Calculated properties

compound; symmetry; system; experiment; method; remark; result
hexagonal diamond Si; P63/mmc, no. 194; substitutional Li impurity, sublattice concentration 1/48; -; r2SCAN meta-GGA; doubtful: the moment doesn't fit the electron count, so bands are partly filled on this k-mesh; "total magnetization of the cell 1.5 Bohr magnetons; largest local magnetic moment (spin contribution) 0.147 Bohr magnetons"
TaSnS3Se; P3m1; neutral S vacancy (site 1 of 3), 24-atom cell, from the pure elements; -; MACE-MPA-0 (machine-learned potential); doubtful: it includes the strain energy of another functional's geometry; energy of formation 2.43 eV
GeC7; Cm; -; -; GGA-PBEsol; -; "hole effective mass mh* harmonically averaged over directions 0.553 m_e; mixing energy relative to Ge and C in the P63/mmc structure 669.9 meV atom⁻¹"
TaWCr2; Fm-3m, no. 225; -; -; OFR2; -; average DOS within approximately ±0.4 eV of the Fermi level 0.630 states/eV per atom
LiFeTi2O6; R3, no. 146; -; -; GGA-PBEsol; not the ground state; effective mass of electrons 3.21 m_e
Ta3NbN4; Imm2; -; -; GGA-PBEsol; -; volume 10.7 Å3/atom
Ti3Mn8Ga; P3m1, no. 156; -; -; MS-B86bl; -; average DOS within approximately ±0.4 eV of the Fermi level 1.064 states/eV per atom
ordered Mg0.25Zn0.75S; Cm, no. 8; -; Mg0.25Zn0.75S (alloy, P63mc): band gap = 3.95 eV (film, 300 K, optical transmission); GGA-PBEsol; -; theoretical band gap Eg 2.29 eV
PdGeSe4; P2/m, no. 10; sheet, 2 monolayers; -; HSE12s; -; conduction band minimum below the vacuum level 5.48 eV
Co4Pt5Zn; P4/mmm, no. 123; (110) facet, 3.8-Å-thick slab; -; r2SCAN meta-GGA; -; surface energy γ 2.06 J m-2
MgAg2SnSe4; I-42m, no. 121; -; -; r2SCAN meta-GGA; -; ΔEf -0.58 eV/atom
Zr6RhAs2; P31m; -; -; optB88-vdW; -; average DOS within approximately ±0.4 eV of the Fermi level 0.854 states/eV per atom
PtIn2; Fm-3m, no. 225; Mo on the Pt site, sublattice concentration 1/8; -; MS-PBEl; doubtful; average DOS within approximately ±0.4 eV of the Fermi level 0.426 states/eV per atom
Hf2Zr6ON; Fm-3m, no. 225; -; -; r2SCAN meta-GGA; -; ΔEf -1.02 eV/atom
TaNiSi; R-3m, no. 166; (10-11) facet, 13.2-Å-thick slab; -; HSEsol; -; average DOS within approximately ±0.2 eV of the Fermi level 0.504 states/eV per atom
CdZn6O7; C2, no. 5; -; -; MACE-MPA-0+D3(BJ) (machine-learned potential); -; "VRH shear modulus G 34.59 GPa; Hill-averaged Young's modulus 95.23 GPa; νH 0.377"